Simulation summary

* ScCu₂Ga (space group Fm3̄m), in the ScNi₂Ga lattice: PET-OMAD-S (machine-learned potential) longitudinal speed of sound in a polycrystal 5.290 km/s, transverse speed of sound in a polycrystal 2.549 km/s, elastic Debye temperature 360.7 K
* HfAlB₄ (space group Pmmm): optB88-vdW density of states within about 0.4 eV of the Fermi level 0.136 states/eV per atom
* zinc-blende SiGe, (001) plane strained biaxially by -1.5%: CHGNet 0.3.0 (machine-learned potential) volume 22.0 Å³ per atom
* YScGa₂N₄ (space group P4mm), in the YScIn₂N₄ lattice: PBE (remark: doubtful: the gap is so narrow that the bands may be inverted) mean electron mass 0.09 electron masses
* RbK₃H₄ (space group Pm3̄m): PBEsol longitudinal speed of sound in a polycrystal 3.894 km/s, transverse speed of sound in a polycrystal 2.378 km/s, elastic Debye temperature 274.4 K
* ZnTe (space group F-43m), at 2 GPa: PBEsol bulk modulus 60 GPa [measured: ZnTe (F-43m) at ambient pressure: bulk modulus = 51 GPa]
* TaMoW₂ (space group P4/mmm): MACE-MPA-0 (machine-learned potential) shear modulus (Hill average) 122.5 GPa, Young's modulus (Hill average) 327.2 GPa, elastic constant C11 492.9 GPa, elastic constant C12 289.4 GPa, elastic constant C13 223.4 GPa, elastic constant C33 533.5 GPa
* TiMo₃ (space group Cmmm): r2SCAN lowest optical phonon at the zone centre (negative if imaginary) 108.0 cm⁻¹
* YScIn₂N₄ (space group P4mm): PET-OMat-S (machine-learned potential) elastic constant C44 116.9 GPa, Poisson's ratio (Hill average) 0.245, longitudinal speed of sound in a polycrystal 6.711 km/s, transverse speed of sound in a polycrystal 3.901 km/s, elastic Debye temperature 545.8 K
* LiZnP (lithium zinc phosphide) (space group F4̄3m), -1% uniaxial deformation along [001]: LDA energy relative to the unstrained cell 0.572 meV/atom, uniaxial stress, positive in tension -1.271 GPa
* InBN₂ (space group P4̄m2): LDA energy of formation -0.32 eV per atom
* YAg₂Al (space group Fm3̄m): PBEsol density 7.205 g/cm³, mean distance to the nearest neighbour 2.917 Å, lattice constant a 6.736 Å, mean distance from the Y site to its 8 nearest neighbours 2.917 Å
* ZrSiC₂ (space group R3m), +1.5% uniaxial deformation along [0001]: PBE calculated smallest direct gap 0.973 eV
* CaBe2P2 (space group P-3m1): PET-OMat-S (machine-learned potential) volume 16.1 Å³ per atom
* Ca₂ZnN₂ (space group I4/mmm): PBEsol (remark: without LO-TO splitting) top optical phonon 682 cm⁻¹
* body-centered cubic elemental tantalum, (001) plane strained biaxially by +2%: PBEsol resistivity from phonons at 300 K (in the basal plane) 14.39 μΩ cm, resistivity from phonons at 300 K (along c) 13.03 μΩ cm, electron-phonon coupling constant λ 0.996, electrons' mean free path at 300 K 3.411 nm [measured: unstrained Ta (Im-3m): resistivity = 12.2 μΩ cm (single crystal, 273 K, dc potential probes), electron–phonon coupling constant = 0.65 (empirical value); unstrained Ta (bcc, Im-3m): resistivity = 12.45 μΩ cm (298 K)]